HSE06 gives AgIr<sub>2</sub>S<sub>4</sub> (space group #12) a cell volume per atom of 16.9 Å³/atom.
r²SCANh gives PbTa2O6 (space group R-3m) a cell volume per atom of 13.5 Å³/atom.
r²SCAN+U predicts that AlTiB<sub>2</sub>O<sub>6</sub> (space group #15) has a cell volume per atom of 8.0 Å³/atom.
r²SCAN+D4 predicts that AgSbTe3 (space group R-3m) has a cell volume per atom of 29.0 Å³/atom.
HSE06 gives B<sub>2</sub>OS<sub>2</sub> (space group #36) a cell volume per atom of 12.7 Å³/atom.
r²SCAN+U gives K<sub>2</sub>NpO<sub>4</sub> (space group #139) a cell volume per atom of 17.4 Å³/atom.
r2SCAN gives Mg7Zn3F20 (space group Pmn21) a cell volume per atom of 11.1 Å³/atom.
r2SCAN predicts that Ta<sub>9</sub>W (space group #65) has a cell volume per atom of 17.8 Å³/atom.
HSEsol predicts that ReOsGaAl<sub>2</sub>Si (space group #5) has a cell volume per atom of 13.4 Å³/atom.
HSE06+D3 gives RuOCl<sub>4</sub> (space group #79) a cell volume per atom of 23.9 Å³/atom.
r2SCAN predicts that GaBO<sub>3</sub> (gallium orthoborate) (space group #63) has a cell volume per atom of 9.0 Å³/atom. Experimentally, GaBO3 (R-3c) has a volume of 8.53 Å³/atom (100 K, diffraction).
r2SCAN predicts that GeSb<sub>2</sub>Te (space group #166) has a cell volume per atom of 31.4 Å³/atom.
r2SCAN predicts that AgZn<sub>2</sub>InSe<sub>4</sub> (space group #121) has a cell volume per atom of 25.2 Å³/atom.
r²SCAN+rVV10 gives CsAlTe2 (space group I4/mcm) a cell volume per atom of 36.5 Å³/atom.
r2SCAN gives W<sub>5</sub>Al<sub>3</sub> (space group #115) a cell volume per atom of 15.4 Å³/atom.
r2SCAN predicts that ZnO (zinc monoxide) (space group #136) has a cell volume per atom of 12.4 Å³/atom. In experiments on ZnO (P63mc), the volume is 11.80 Å³/atom (diffraction).